{"formula": "AlAs3In2", "sg": "Cmc2_1", "xc": "HSE06", "computed minimum vertical band gap [eV]": 1.096}
{"formula": "ordered Mg0.25Cd0.75S0.5Se0.5", "sg": "R3m", "case": "(11-20) facet, 6.3 Å thin film", "xc": "HSE03", "computed minimum vertical band gap [eV]": 2.563}
{"formula": "CaH4KRb", "sg": "I4mm", "xc": "r2SCAN", "computed minimum vertical band gap [eV]": 3.864}
{"formula": "Ca2MgS3", "sg": "P-3m1", "case": "(10-10) facet, 10.1 Å thin film", "xc": "PBEsol+D3(BJ)", "computed minimum vertical band gap [eV]": 1.806}
{"formula": "scheelite-type CaMoO4", "case": "(001) facet, 5.7 Å thin film", "xc": "WC", "computed minimum vertical band gap [eV]": 3.631, "measured": "bulk CaMoO4 (I41/a): band gap 3.87 eV (powder, optical band gap)"}
{"formula": "S3Zr", "sg": "P2_1/m", "case": "2D sheet, 1L nanosheet", "xc": "HISS", "computed minimum vertical band gap [eV]": 2.435, "measured": "bulk S3Zr (ZrSe3 type, P21/m): smallest direct gap 2.57 eV (single crystal, E perpendicular to b, optical absorption)"}
{"formula": "GaIn5Se5Te", "sg": "Cm", "xc": "LDA", "computed minimum vertical band gap [eV]": 0.209}
{"formula": "MgHgS2", "sg": "Pna21", "xc": "PBEsol", "computed minimum vertical band gap [eV]": 1.327}